1. CaNi5 (P6/mmm), on the lattice of CaZn5: LAK density of states within about 0.2 eV of the Fermi level 1.175 states/eV per atom, spin polarisation near the Fermi level -74.93 %, largest spin moment on one atom 0.842 μB
2. CeRhHg2In3 (P-4m2): MACE-MPA-0 (machine-learned potential) shear modulus (Hill average) 31.13 GPa, Young's modulus (Hill average) 79.35 GPa, elastic constant C11 99.52 GPa, elastic constant C12 25.30 GPa, elastic constant C13 47.63 GPa, elastic constant C33 88.81 GPa
3. TiZn3 (Pm-3m), on the lattice of VZn3: PBE+D2 computed band gap 0.00 eV
4. lanthanum niobate (LaNbO4) (Pmn2_1): PBEsol formation energy -2.99 eV per atom
5. Te8S (C2): PBEsol lattice constant a 7.361 Å, lattice constant b 4.310 Å, lattice constant c 17.41 Å, density 6.330 g/cm³, mean distance to the nearest neighbour 2.772 Å, β of the conventional cell 90.23 °
6. tungsten trisulfide (WS3) (Pm-3m): PBE+D3(BJ) density 4.626 g/cm³, mean distance to the nearest neighbour 2.325 Å, lattice constant a 4.649 Å, shortest distance from W to another atom 2.325 Å
7. Rb2K3Cl5 (C2/m), +2% biaxial strain in the (001) plane: PBE0@PBE computed band gap 7.12 eV
8. LuScMn4O8 (C2/m): PBEsol (remark: not the ground state) density of states within about 0.4 eV of the Fermi level 0.305 states/eV per atom, spin polarisation near the Fermi level 71.18 %
9. Al3P2As (P3m1), +2.25% biaxial strain in the (10-10) plane, other dimensions held: PBEsol lowest optical phonon at the zone centre (negative if imaginary) 78.55 cm⁻¹
10. manganese(II,III) oxide (Mn3O4) (I4_1/amd), -2.25% uniaxial strain along [001]: PBE (remark: not the ground state) volume 11.5 Å³ per atom; vs experiment: unstrained Mn3O4 (I41/amd): volume = 11.21 Å³/atom (diffraction)
11. BaSnZr2O6 (Pmm2): RPBE computed smallest direct gap 3.034 eV
12. WMo2 (P-3m1), +2.4% uniaxial strain along [0001]: r²SCAN lowest optical phonon at the zone centre (negative if imaginary) 187.6 cm⁻¹
13. GeC (P63/mmc): PBE+D3(BJ) computed smallest direct gap 0.354 eV
14. Os2Ge3 (P-4c2): MACE-MPA-0 (machine-learned potential) formation energy -0.07 eV per atom
15. CuAlO2 (R-3m): PBE volume 9.6 Å³ per atom; vs experiment: volume = 10.04 Å³/atom (diffraction)
16. ordered Hf0.25Zr0.75O2 (P4/mmm), at 2.5 GPa: PBEsol volume 10.7 Å³ per atom